DFT results

## cubic perovskite lanthanum ferrite
revTPSS results
remark: doubtful
cell volume per atom: 11.3 Å³ per atom
lab value: LaFeO3 (Pnma): volume = 12.10 Å³/atom (50 K, diffraction)

## Co2Ge3Zr (space group I4/mmm), biaxially strained by -3% in the (001) plane
DFT-r2SCAN results
cell volume per atom: 14.6 Å³ per atom

## BaYCu2Pb2 (space group P-3m1)
MS-B86bl results
cell volume per atom: 26.6 Å³ per atom

## C4LaNi2 (space group I4_1/amd)
DFT-HSE06 results
cell volume per atom: 11.2 Å³ per atom

## PbFCl-type gadolinium oxychloride
DFT-r2SCAN results
cell volume per atom: 17.4 Å³ per atom

## HfS8Sn2Ti (space group C2/m), biaxially strained by +3.6% in the (001) plane
DFT-r2SCAN results
cell volume per atom: 24.0 Å³ per atom

## Al3AsGa2Sb4 (space group Cm)
DFT-PBEsol results
cell volume per atom: 27.7 Å³ per atom

## BaNbP2 (space group R-3m)
DFT-PBEsol results
cell volume per atom: 21.6 Å³ per atom